Calculated properties

We ran PBE on aluminium antimonide (AlSb) [#216] and found that its volume is 30.4 Å³/atom. As measured, it has a volume of 28.86 Å³/atom (diffraction). When In<sub>2</sub>NP [#156] is calculated with PBEsol, the density of states within about 0.2 eV of the Fermi level is 0.130 states/eV per atom, the shear modulus (Hill average) is 30.91 GPa, the Young's modulus (Hill average) is 82.84 GPa, the elastic constant C11 is 124.3 GPa, the elastic constant C12 is 67.41 GPa and the elastic constant C13 is 56.73 GPa. We ran PBEsol on Ta4As3P [C2] and found that its bulk modulus is 198 GPa. When AlB2-type zirconium boride is calculated with r2SCAN, the phonon-limited resistivity at 300 K is 5.2 μΩ cm. When ZrB2 (P6/mmm) is measured, the resistivity is 9.2 μΩ cm (298 K). When NbTiMo<sub>2</sub> [#65] is calculated with PBEsol, the bulk modulus is 209 GPa. When LiPt<sub>3</sub> [#221] is calculated with PBEsol, the volume is 14.0 Å³/atom. When face-centered cubic gold (under 3 GPa pressure) is calculated with EAM (force field), the volume is 16.7 Å³/atom. As measured, Au (Fm-3m) at ambient pressure has a volume of 16.88 Å³/atom (293 K, diffraction). We ran SCAN on ZrVC2 [R3m] and found that its density of states within about 0.2 eV of the Fermi level is 0.542 states/eV per atom and its mean Fermi velocity is 2.923 10⁵ m/s. We ran PBEsol on fcc aluminium (biaxially strained by +1% in the (110) plane, cell otherwise fixed) and found that its phonon-limited resistivity at 300 K is 2.5 μΩ cm. Measurements on unstrained Al (Fm-3m) find a resistivity of 2.65 μΩ cm (293 K). When half-Heusler LuPtSb is calculated with PBEsol, the density is 12.15 g/cm³, the mean distance to the nearest neighbour is 2.795 Å, the lattice constant a is 6.454 Å and the mean distance from the Pt site to its 8 nearest neighbours is 2.795 Å. In experiments on it, a = 6.468 Å (powder XRD). We ran PBE on rocksalt sodium fluoride (uniaxial [110] strain of -3%) and found that its mean electron effective mass is 0.56 m_e. When wurtzite ZnO [P63mc] (+2% uniaxial strain along [0001]) is calculated with Tersoff (force field), the energy relative to the unstrained cell is 2.211 meV/atom and the uniaxial stress, positive in tension is 3.085 GPa.